Calculated properties

HfNb3C2N2 in Pmmm
functional: r2SCAN+SOC
average volume per atom: 11.3 Å³ per atom

InAl3P2Sb2 in Cm
functional: HSE06
average volume per atom: 25.8 Å³ per atom

Y2Si3Al3 in Pmmm
functional: r²SCAN
average volume per atom: 18.4 Å³ per atom

LaRu2SiAs in I4mm, (001) in-plane biaxial strain of +1%
functional: LAK
average volume per atom: 18.9 Å³ per atom

In3As2 in R-3m
functional: GGA-PBEsol
average volume per atom: 23.8 Å³ per atom

BaYZn3Ag in Cc
functional: GGA-PBEsol
average volume per atom: 23.2 Å³ per atom

AlBP2 in P3m1, under an applied pressure of 3 GPa
functional: PET-OMAD-S (machine-learned potential)
average volume per atom: 15.3 Å³ per atom

BaMgS2 in Pnma
functional: r²SCAN
average volume per atom: 26.4 Å³ per atom

SrO2 in Cmcm
functional: r2SCAN0
average volume per atom: 17.1 Å³ per atom
experiment: SrO2 (I4/mmm): volume = 13.76 Å³/atom (diffraction)

PbRuTeO6 in P312, (0001) in-plane biaxial strain of -1%
functional: HISS
average volume per atom: 14.0 Å³ per atom

W5Mo3 in P4/mmm
functional: HSE06
average volume per atom: 15.7 Å³ per atom

In4NP3 in R3m, (0001) in-plane biaxial strain of +2%
functional: GFN1-xTB (tight binding)
average volume per atom: 25.0 Å³ per atom

BaSnF6 in R-3m
functional: r²SCAN
average volume per atom: 15.1 Å³ per atom

CdZn2STe2 in I-4m2, -3% uniaxial strain along [001]
functional: r²SCAN
average volume per atom: 27.1 Å³ per atom

GaSb2O4Br in P4/mmm
functional: LDA
average volume per atom: 14.1 Å³ per atom

Sr3CaBr8 in I4/mmm
functional: LDA
average volume per atom: 30.4 Å³ per atom